{"compound": "CuS2C2O6F6", "space_group": "P-1", "method": "r2SCAN+D3(BJ)", "lattice parameter a [Å]": 4.729, "lattice parameter b [Å]": 4.872, "c [Å]": 10.52, "mass per unit volume [g/cc]": 2.885, "average nearest-neighbor distance [Å]": 1.427, "distance from sulfur to the closest atom in its first coordination shell [Å]": 1.433, "observed": "a = 4.99 Å (synchrotron X-ray powder diffraction, on the paper's own axes)"}
{"compound": "YScC3N6", "space_group": "Cm", "method": "DFT-r2SCAN", "lattice parameter a [Å]": 13.93, "lattice parameter b [Å]": 3.660, "c [Å]": 5.146, "mass per unit volume [g/cc]": 3.229, "average nearest-neighbor distance [Å]": 1.412, "cell angle beta (conventional cell) [deg]": 95.62}
{"compound": "ZnSnSCl2", "space_group": "Cmcm, No. 63", "method": "r2SCAN+rVV10", "lattice parameter a [Å]": 3.802, "lattice parameter b [Å]": 12.88, "c [Å]": 9.121, "mass per unit volume [g/cc]": 4.268, "average nearest-neighbor distance [Å]": 2.512, "distance from tin to the closest atom in its first coordination shell [Å]": 2.630}
{"compound": "Mn3Fe4Co", "space_group": "P2/m, No. 10", "system": "under an applied pressure of 5 GPa", "method": "DFT-PBEsol", "lattice parameter a [Å]": 2.379, "lattice parameter b [Å]": 3.933, "c [Å]": 9.025, "mass per unit volume [g/cc]": 8.826, "average nearest-neighbor distance [Å]": 2.368, "distance from cobalt to the closest atom in its first coordination shell [Å]": 2.379}
{"compound": "SrMg2Hg6", "space_group": "Immm, No. 71", "method": "DFT-r2SCAN", "lattice parameter a [Å]": 3.873, "lattice parameter b [Å]": 8.317, "c [Å]": 13.93, "mass per unit volume [g/cc]": 9.916, "average nearest-neighbor distance [Å]": 2.928, "distance from mercury to the closest atom in its first coordination shell [Å]": 2.848}
{"compound": "Ge4SSeTe2", "space_group": "R3m, No. 160", "system": "R3m atomic arrangement with 40% mixed pairs", "method": "DFT-r2SCAN", "lattice parameter a [Å]": 4.021, "c [Å]": 42.89, "mass per unit volume [g/cc]": 5.448, "average nearest-neighbor distance [Å]": 2.694}
{"compound": "cubic perovskite CsMgF3", "system": "relaxed from Pm-3m", "method": "DFT-HSE06", "lattice parameter a [Å]": 4.210, "mass per unit volume [g/cc]": 4.766, "average nearest-neighbor distance [Å]": 2.280, "shortest interatomic distance involving Mg [Å]": 2.105}
{"compound": "Ca3Ga3Si2SbO14", "space_group": "P321, No. 150", "method": "DFT-HSE06", "lattice parameter a [Å]": 8.130, "c [Å]": 4.998, "mass per unit volume [g/cc]": 4.245, "average nearest-neighbor distance [Å]": 1.820}